* BaCaW2O8 (I-4): DFT-LDA volume 14.1 Å³/atom
* hexagonal diamond Si (P63/mmc): PET-OMAD-S (machine-learned potential) shear modulus (Hill average) 49.81 GPa, Young's modulus (Hill average) 125.1 GPa, elastic constant C11 157.7 GPa, elastic constant C12 57.96 GPa, elastic constant C13 37.96 GPa, elastic constant C33 186.2 GPa; vs observed: Si (Fd-3m): Young's modulus = 161 GPa (polycrystal, polysilicon); Si (diamond, Fd-3m): shear modulus = 67 GPa (298 K, in the (111) plane)
* orthorhombic O3 S1 Zr2 (Pmm2, No. 25), biaxial ε_∥ = +2%, (001) plane: GGA-PBE mean electron mass 0.70 m_e
* orthorhombic barium calcium zirconium oxide (BaCaZr₂O₆) (Amm2, No. 38): rigid-ion Morse (force field) lowest optical phonon at the zone centre (negative if imaginary) -67.99 cm⁻¹
* orthorhombic tungsten titanium germanide (WTiGe₂) (Pmm2, No. 25), ε = -2.25% along [001], all other strain components zero: r²SCAN density of states within about 0.2 eV of the Fermi level 0.386 states/eV per atom, mean Fermi velocity 6.397 10⁵ m/s, energy relative to the unstrained cell 6.569 meV/atom, uniaxial stress, positive in tension -5.776 GPa
* InS (P63/mmc): PBE+D3(BJ) volume 26.3 Å³/atom; vs observed: InS (Pnnm): volume = 23.29 Å³/atom (diffraction)
* trigonal indium aluminum nitride (InAlN₂) (P3m1, No. 156): DFT-LDA mean electron mass 0.16 m_e
* trigonal Cd1 Mg1 S1 Se1 (P3m1, No. 156), biaxial ε_∥ = +2.4%, (101̄0) plane: vdW-DF-cx calculated smallest direct gap 1.254 eV
* GeHf5N8 (F-43m): DFT-LDA (remark: doubtful: it includes the strain energy of another functional's geometry) energy of formation -1.69 eV/atom
* hexagonal Ca2 S1 Se1 (P6̄m2, No. 187): PET-MAD-S 1.6 (machine-learned potential) volume 30.1 Å³/atom
* monoclinic Ge3 Si1 (Cm, No. 8): DFT-LDA volume 21.2 Å³/atom
* rhombohedral Al7 As2 P3 Sb2 (R3m, No. 160), biaxial ε_∥ = -1.5%, (0001) plane: r²SCAN energy relative to the unstrained cell 5.520 meV/atom, mean in-plane stress, positive in tension -2.561 GPa